Calculated properties

We ran optB88-vdW on W$_2$BiErO$_9$ (Pnma) and found that its length of lattice vector a is 32.101 Å, its cell length b is 5.669 Å and its lattice constant c is 3.940 Å. As measured, it has a = 32.112, b = 5.64, c = 3.958 Å (293 K, diffraction, on the paper's own axes).
We ran BLYP on potassium triniobate (Cmcm) and found that its maximum phonon frequency at Γ with the non-analytical term correction is 947 cm-1.